First-principles data

Mo₄TeSSe₆ (Cm, #8)
functional: BEEF-vdW
Mo₂SSe₃–Mo₂TeSe₃ mixing energy (C2/m endmembers as reference): 3.482 meV/atom

CoAl₂ (Fm3̄m, #225)
functional: DFT (r2SCAN)
DOS near EF (about ±0.2 eV): 0.606 states/eV per atom
average Fermi velocity: 5.855 10⁵ m/s

InGa₄P₃As₂ (R3m, #160)
functional: DFT (LDA)
computed min. direct gap: 0.678 eV

SnGeSi₄ (P3m1, #156)
functional: GFN1-xTB (tight binding)
lowest optical phonon frequency at Γ (imaginary shown as negative): 28.29 cm-1

SrSb₂SnO₆ (R3, #146), uniaxially strained by +4.5% along [0001]
functional: DFT (LDA)
average high-frequency dielectric constant: 4.000
isotropically averaged refractive index n(λ → ∞): 2.000
birefringence (ne − no): -0.049

L12 Pt3Ag (Pm-3m)
functional: hybrid DFT (HSE06)
atomic volume: 15.5 Å³/atom
experiment: volume = 14.83 Å³/atom (diffraction)

cotunnite HfO₂, under biaxial strain of +2.4% in the (001) plane, other dimensions fixed
functional: DFT-PBEsol
low-frequency dielectric constant: 36.0
experiment: unstrained HfO2 (phase not stated): static permittivity = 25 (298 K)

Zr₃Ni (P4/mmm, #123)
functional: OFR2
DOS near EF (about ±0.2 eV): 0.808 states/eV per atom
average Fermi velocity: 3.316 10⁵ m/s

LiSb₃O₄Cl₂ (Amm2, #38)
functional: DFT (r2SCAN)
remark: without LO-TO splitting
highest phonon wavenumber at q = 0 (without LO–TO splitting): 580 cm-1

V2PtSi2 (Immm)
functional: hybrid DFT (HSE06)
DOS near EF (about ±0.2 eV): 0.314 states/eV per atom

TiAu₄ (I4/m, #87), uniaxially strained by +1.5% along [100]
functional: DFT-PBEsol
atomic volume: 16.6 Å³/atom

ZnMg₃S₃Se (R3m, #160), biaxially strained by +0.5% in the (112̄0) plane
functional: DFT (r2SCAN)
lowest optical phonon frequency at Γ (imaginary shown as negative): 44.70 cm-1
average high-frequency dielectric constant: 4.287
isotropically averaged refractive index n(λ → ∞): 2.070

Mg₃Ru (P6₃/mmc, #194)
functional: SOGGA
atomic volume: 17.2 Å³/atom

HgZnSSe (R3m), -1% biaxial strain in the (0001) plane
functional: Stillinger-Weber (force field)
strain-induced change in total energy: 1.729 meV/atom
⟨σ∥⟩ (tension positive): -1.152 GPa

TaV₅Rh₂ (P4̄m2, #115)
functional: MACE-MPA-0 (machine-learned potential)
atomic volume: 14.2 Å³/atom

InGa₆P₇ (R3m, #160)
functional: revPBE0+SOC
computed min. direct gap: 2.736 eV

CrIr5 (Cmmm), on the lattice of CrCu5
functional: MACE-MPA-0 (machine-learned potential)
remark: without LO-TO splitting
highest phonon wavenumber at q = 0 (without LO–TO splitting): 311 cm-1

Na₂HgSiS₄ (I4̄2m, #121)
functional: DFT (r2SCAN)
computed min. direct gap: 2.040 eV

BaAs₂ (P2₁/m, #11), lattice parameters set to CaAs₂ values
functional: HSEsol
DOS near EF (about ±0.2 eV): 0.083 states/eV per atom

c-BAs
functional: DFT-PBEsol
directionally averaged lattice thermal conductivity κL at 300 K: 1266 W/(m K)
directionally averaged lattice thermal conductivity at 300 K without isotope scattering: 1466 W/(m K)
experiment: thermal conductivity = 1000 W/(m K) (zincblende, single crystal, grown by CVT with NH4I)

NiCoO₂ (R3̄m, #166), biaxially strained by +3.6% in the (0001) plane
functional: rigid-ion Morse (force field)
strain-induced change in total energy: 14.55 meV/atom
⟨σ∥⟩ (tension positive): 4.505 GPa

Pb₂CdSn₃S₆ (C2/m, #12)
functional: hybrid DFT (HSE06)
atomic volume: 25.4 Å³/atom

KBaBi (F4̄3m, #216)
functional: r2SCAN-L
ΔEf: -0.82 eV/atom

Bi₂S₃ (P2₁/c, #14)
functional: PET-OMat-S+D3(BJ) (machine-learned potential)
atomic volume: 24.7 Å³/atom
experiment: Bi2S3 (Pnma): volume = 25.35 Å³/atom (diffraction)

La2LuSnN (P4/mmm)
functional: PET-OMAD-S (machine-learned potential)
stiffness matrix element C44: 39.42 GPa
Poisson's ratio νH in the Hill approximation: 0.354
polycrystalline longitudinal sound velocity: 3.563 km s⁻¹
transverse elastic wave velocity in the polycrystal: 1.694 km s⁻¹
Debye temperature from elastic wave velocities: 196.6 K

Sr2CaSnTe2Se2 (P2/m)
functional: DFT-PBEsol
incompressibility: 43 GPa

CdCN₂ (R3̄m, #166), uniaxially strained by +0.75% along [11̄00]
functional: DFT-PBEsol
mean transverse normal strain: -0.214 %

MgRuIrSn (F4̄3m, #216)
functional: DFT (LDA)
ΔEf: -0.27 eV/atom

In₄Al₂P₃Sb₃ (P3m1, #156), uniaxially strained by -0.8% along [112̄0]
functional: DFT (r2SCAN)
mean transverse normal strain: 0.237 %

TiNiPtAl (F-43m), at 8 GPa
functional: hybrid DFT (HSE06)
DOS near EF (about ±0.2 eV): 0.555 states/eV per atom
average Fermi velocity: 4.227 10⁵ m/s

TlGaF₄ (P4/mmm, #123)
functional: DD-RSH-CAM
computed min. direct gap: 7.574 eV

TiIr2Ga (I4/mmm)
functional: DFT-PBEsol
lowest optical phonon frequency at Γ (imaginary shown as negative): 117.8 cm-1